Pd2Si (palladium silicide) (space group No. 225) | PET-OMat-S (machine-learned potential) | V/N 16 Å^3/atom [experimental value: Pd2Si (P-62m): volume = 13.94 Å³/atom (diffraction)]
PbSn4Te5 (space group I4/mmm), +1% biaxial strain in the (100) plane | rSCAN | V/N 33 Å^3/atom
W2SeTe3 (space group No. 156), under 3 GPa pressure | DFT-LDA | V/N 22 Å^3/atom
ilmenite-type calcium stannate, uniaxially strained by +1% along [0001] | rigid-ion Morse (force field) | V/N 13 Å^3/atom [experimental value: unstrained CaSnO3 (R-3): volume = 13.29 Å³/atom (diffraction)]
ZrNiGeSi (space group No. 31) | PET-OMat-S (machine-learned potential) | V/N 16 Å^3/atom
SnO2 (space group P6222) | GGA-PBEsol | V/N 23 Å^3/atom [experimental value: SnO2 (P42/mnm): volume = 11.92 Å³/atom (diffraction)]
2H-WSe2 (space group P63/mmc), -1.5% biaxial strain in the (0001) plane | PBE+D3(BJ) | V/N 19 Å^3/atom [experimental value: unstrained WSe2 (P63/mmc): volume = 20.15 Å³/atom (diffraction)]
high-temperature clinoenstatite (MgSiO3) (space group C2/c), -1% uniaxial strain along [010] | PET-OMAD-S (machine-learned potential) | V/N 11 Å^3/atom [experimental value: unstrained MgSiO3 (Pbca): volume = 10.40 Å³/atom (diffraction)]
NaLiNb2O6 (space group No. 146), under 3 GPa pressure | MACE-MPA-0 (machine-learned potential) | V/N 12 Å^3/atom
Pb3ZrTi2O9 (space group No. 25), +1% isotropic strain within the (001) plane | GGA-PBEsol | V/N 13 Å^3/atom
GeCO4 (space group No. 9) | PW91 | V/N 13 Å^3/atom
NiAs-type CrTe (space group P63/mmc) | r²SCAN (remark: not the ground state) | V/N 23 Å^3/atom [experimental value: volume = 21.31 Å³/atom (diffraction)]
orthorhombic Ba2SiO4 (space group Pnma), at 3 GPa | rigid-ion Morse (force field) | V/N 16 Å^3/atom [experimental value: Ba2SiO4 (Pnma) at ambient pressure: volume = 15.84 Å³/atom (diffraction)]
AgAlTe2 (silver aluminum telluride) (space group No. 166) | PET-OMAD-S (machine-learned potential) | V/N 24 Å^3/atom [experimental value: AgAlTe2 (I-42d): volume = 29.31 Å³/atom (diffraction)]
MgZnO2 (space group Cm), +1.5% uniaxial strain along [100] | DFT-LDA | V/N 12 Å^3/atom
SnO (tin monoxide) (space group No. 225) | rev-vdW-DF2 | V/N 16 Å^3/atom [experimental value: SnO (P4/nmm): volume = 18.13 Å³/atom (296 K, diffraction)]